Simulation summary

- BaCaPd in #11: hybrid DFT (HSE06) formation energy per atom -0.55 eV atom⁻¹
- Sr2Sc2O5 in #12: N12 formation energy per atom -3.06 eV atom⁻¹
- MgPd2Ga in #225: MS2 formation energy per atom -0.72 eV atom⁻¹
- Sn3Pb5 in #215: DFT (r2SCAN) formation energy per atom 0.13 eV atom⁻¹
- Sn2SeS in I41/amd: PET-OMat-S (machine-learned potential) formation energy per atom -0.42 eV atom⁻¹
- MgSb2O6 in #12: r²SCAN+D3(BJ) formation energy per atom -1.78 eV atom⁻¹ [measured: MgSb2O6 (bystromite (tetragonal), P42/mnm): formation enthalpy -2.007 eV/atom (powder, 298.15 K, high-temperature oxide melt solution calorimetry)]
- VMnGa in I4mm: LAK formation energy per atom 0.06 eV atom⁻¹
- CdSnN2 in #122: optB88-vdW formation energy per atom 0.14 eV atom⁻¹